MS2 run on AuPd₃ [Cmmm] finished: calculated electronic band gap = 0.00 eV
DFT (LDA) run on CuZr [Pm3̄m] finished: ΔE_f = -0.11 eV per atom
v2-sregTM run on InAl₃BN₅ [Cm] (remark: doubtful) finished: hole effective mass (harmonic mean over directions) = 1.051 m_e
WC run on GeSi3C3Sn [P3m1], -1% uniaxial strain along [0001] finished: near-Fermi-level density of states (DOS, window half-width ≈ 0.4 eV) = 0.119 states/eV per atom
DFT-r2SCAN run on L10 CoPt [P4/mmm], -0.75% biaxial strain in the (001) plane finished: V/N = 13.2 A^3/atom; vs lab value: unstrained CoPt (P4/mmm): volume = 13.34 Å³/atom (diffraction)
DFT-HSE06 run on PtAg₃ [Pm3̄m], [001]–[110] shear strain: +3.6% finished: calculated electronic band gap = 0.00 eV
rev-vdW-DF2 run on Zr3NbSe8 [P-6m2] finished: V/N = 23.9 A^3/atom
DFT-PBEsol run on Cs₃SO₄H [P4̄3m] finished: calculated electronic band gap = 2.55 eV